Crystal & Space group & System & Functional & Remark & Result & observed \\
\hline
GaAg$_{3}$Ba$_{4}$ & Pmm2 & neutral Ag vacancy ($\mathrm{V_{Ag}}$) (site 1 of 3), relative to the pure elements, supercell of 32 atoms & r2SCAN+D4 & - & formation energy 0.67 eV & - \\
W$_{2}$S$_{3}$Te & Cm & - & r2SCAN+D3(BJ)-ATM+SOC & - & hole mass (harmonic mean over directions) 0.814 m_e & - \\
Ca$_{9}$Te$_{2}$SeC$_{9}$ & P-62m & - & MACE-MPA-0 (machine-learned potential) & - & shear modulus (Hill average) 30.72 GPa; Young's modulus (Hill average) 79.61 GPa; highest zone-centre vibration of the computed cell 1576 cm⁻¹; energy of mixing from Ca3SeC3 and Ca3TeC3 in the P-6m2 structure 1.248 meV/atom; Poisson's ratio (Hill average) 0.296; longitudinal speed of sound in a polycrystal 5.760 km/s & - \\
orthorhombic MgSiN2 & Pna21 & Mo substituting for Si, 1 in 8 & TASK & - & net spin moment of the cell 1.999 μB; largest spin moment on one atom 1.666 μB & - \\
Ba2LaTaO6 & C2/m & Rb substituting for Ba, 12.5% Rb & r²SCAN & - & lattice constant a 10.56 Å; lattice constant b 6.108 Å; lattice constant c 6.170 Å; mean distance from the doped site to its 5 nearest neighbours 2.975 Å; change in volume per atom 0.456 % & - \\
Bi$_{2}$Te$_{2}$Se (010) surface & P2$_{1}$/m & film 10.8 angstroms in thickness & HSE12s & doubtful: the cell's symmetry or starting geometry may have kept it from a lower structure & ionization potential 5.51 eV & - \\
Rh$_{2}$Mg & Fd-3m & Pb substituting for Mg ($\mathrm{Pb_{Mg}}$), 6.25% Pb doping & PBEsol+DMFT & - & largest lasting moment of a d shell in the paramagnet 0.125 μB; largest instantaneous moment of a d shell 1.196 μB & - \\
MgRuNiAl & F-43m & (110) surface, 8.4 Å film & MVS & - & work function 4.35 eV & - \\
Al$_{2}$SrAs$_{2}$ & P6$_{3}$/mmc & - & GGA-PBEsol & - & elastic constant C44 36.93 GPa; Poisson's ratio (Hill average) 0.231; longitudinal speed of sound in a polycrystal 5.285 km/s; transverse speed of sound in a polycrystal 3.125 km/s; elastic Debye temperature 355.6 K & - \\
CuPd$_{2}$Mg & C2/m & Co substituting for Cu ($\mathrm{Co_{Cu}}$), sublattice concentration 1/8 & GGA-PBEsol & - & lattice constant a 5.865 Å; lattice constant b 5.868 Å; lattice constant c 7.149 Å; mean distance from the doped site to its 14 nearest neighbours 2.808 Å; change in volume per atom 0.102 % & - \\
Sr2NF & - & (001) film, about 13 Å thick & HISS+SOC & - & ionization potential 3.06 eV & - \\
NiNbSi (100) surface & Pnma & film 9.3 angstroms in thickness & SevenNet-0 (machine-learned potential) & - & surface energy 2.46 J/m² & - \\
Sb$_{2}$SeTe$_{2}$ & P-1 & neutral Se-on-Te antisite defect ($\mathrm{Se_{Te}}$) (site 3 of 3), cell size N$_{atoms}$ = 30 & HSE06+D3(BJ) & - & calculated widest gap near the Fermi level 0.540 eV; calculated gap between filled and empty levels 0.540 eV & undoped Sb2SeTe2 (alloy, R-3m): band gap 0.42 eV (98 K, FTIR) \\
Rh$_{8}$MoTa & Cmmm & - & HSE & - & calculated band gap 0.00 eV & - \\
ZrHf$_{4}$S$_{10}$ & C2/m & isolated sheet, 1-layer slab & r2SCAN+D3(BJ) & - & electron affinity 5.14 eV & - \\
Hf$_{3}$S$_{4}$Se$_{2}$ & P31m & isolated sheet, 3 monolayers & HSEsol & doubtful & ionization potential 6.48 eV & - \\
IrRu$_{5}$Nb$_{4}$ (001) surface & P-1 & film 12.2 angstroms in thickness & r2SCAN-L & doubtful: it includes the strain energy of another functional's geometry & surface energy 2.62 J/m² & - \\
Pd$_{2}$NiCoZr$_{2}$Ge$_{3}$ & Amm2 & - & DFT-LDA & - & calculated band gap 0.00 eV & - \\
Ir$_{4}$WMo$_{3}$Zr$_{4}$Hf$_{4}$ & P-43m & - & PBEsol+DMFT & - & largest lasting moment of a d shell in the paramagnet 0.178 μB; largest instantaneous moment of a d shell 1.684 μB; mass enhancement of the quasiparticles 1.060 & - \\
Rh$_{2}$ZrSc & Fm-3m & - & HSE & doubtful: it includes the strain energy of another functional's geometry & formation energy -1.09 eV per atom & - \\
BiSbTe$_{2}$Se & - & neutral Se-on-Te antisite defect ($\mathrm{Se_{Te}}$) (site 1 of 4) in a sheet, cell size N$_{atoms}$ = 20 & LAK & doubtful & electron affinity 4.51 eV & - \\
TiNi4 & I4/m & (110) surface, 15.9 Å film & WC & doubtful: it includes the strain energy of another functional's geometry & surface energy 2.71 J/m² & - \\
IrRuLaP$_{2}$ & P4/nmm & neutral interstitial La ($\mathrm{La_{i}}$), relative to the pure elements, supercell of 30 atoms & GGA-PBEsol & - & formation energy 6.46 eV & - \\
MnTlAsI$_{6}$ (11-20) surface & P312 & film 11.0 angstroms in thickness & GAM & - & largest spin moment on one atom 4.423 μB & - \\
TlMgKSiTe$_{4}$ & I222 & P substituting for Te ($\mathrm{P_{Te}}$), sublattice concentration 1/16 & r²SCAN & - & net spin moment of the cell 1 μB; largest spin moment on one atom 0.366 μB & - \\
Zn$_{3}$Ag$_{2}$Au$_{6}$ (001) surface & C2/m & film 10.3 angstroms in thickness & HSE & - & calculated band gap 0.00 eV & - \\
InZnZr$_{4}$ (100) surface & C2/m & film 14.6 angstroms in thickness & HISS & doubtful: it includes the strain energy of another functional's geometry & surface energy 2.38 J/m² & - \\
Zn$_{5}$Ba & Cmcm & Au substituting for Zn ($\mathrm{Au_{Zn}}$) (site 2 of 3), sublattice concentration 1/20 & rVV10 & doubtful: it includes the strain energy of another functional's geometry & substitution energy -0.47 eV & - \\
SnGe$_{4}$SiN$_{8}$ & F-43m & - & SevenNet-l3i5 (machine-learned potential) & - & formation energy -0.03 eV per atom & - \\
In$_{2}$VZr$_{3}$C$_{2}$ & P3m1 & - & HSE & doubtful: it includes the strain energy of another functional's geometry & formation energy -0.70 eV per atom & - \\
SnO$_{2}$ & P-3m1 & isolated sheet, 3 monolayers & r²SCAN & doubtful & hole mass (harmonic mean over directions) 5.352 m_e & - \\
NbTi$_{8}$ (110) surface & I4/mmm & film 6.1 angstroms in thickness & HSE & doubtful: it includes the strain energy of another functional's geometry & surface energy 1.79 J/m² & - \\